1. Pt3AgCu2Al2 (Pmmm): AM05 density of states within about 0.2 eV of the Fermi level 0.241 states/eV per atom
2. cubic CoCu3 (Pm-3m): r2SCAN volume 12 Å³ per atom
3. cubic CaMoF6 (Fm-3m): LAK (remark: doubtful: it includes the strain energy of another functional's geometry) formation energy -3.4 eV per atom
4. C6H5BrN2 (P-1): LDA calculated smallest direct gap 1.794 eV
5. tetragonal BaNa2HfSe4 (I-42m): r2SCAN hole mass (harmonic mean over directions) 0.989 m_e
6. tetragonal CrFe5Al2 (I4/mmm): LDA volume 11 Å³ per atom
7. monoclinic indium sulphide (Cc), under uniaxial strain of -4.5% in the [010] direction: CAM-B3LYP calculated band gap 5.4 eV [observed: unstrained In2S3 (I41/amd): band gap = 2.12 eV (powder, optical characterisation)]
8. In2CoNiSb2 (R3m): PBEsol density of states within about 0.2 eV of the Fermi level 0.360 states/eV per atom
9. cubic ZrMnCoSn (F-43m): WC density of states within about 0.2 eV of the Fermi level 0.318 states/eV per atom, mean Fermi velocity 1.515 10⁵ m/s
10. tetragonal Hf4Ru3Zn (P4/mmm), at 8 GPa: LDA density of states within about 0.2 eV of the Fermi level 0.274 states/eV per atom
11. trigonal Li2TeCl6 (P-31m), P-31m-ordered, unlike-pair fraction 33%: rev-vdW-DF2 formation energy -1.0 eV per atom
12. trigonal SrMgIn2Ga2 (P-3m1): OFR2 (remark: doubtful: it includes the strain energy of another functional's geometry) formation energy -0.3 eV per atom
13. tetragonal Ca5Mg4Al (P4/mmm): PBEsol lowest optical phonon at the zone centre (negative if imaginary) 65.33 cm⁻¹
14. MgCd6Se5Te2 (R3m): PBEsol volume 30 Å³ per atom
15. rhombohedral As3SeS2Cl3 (R3): HISS calculated band gap 2.1 eV
16. tetragonal Ge2Sn3ZnO6 (P4mm): HSE06 (remark: doubtful: it includes the strain energy of another functional's geometry) formation energy -1.1 eV per atom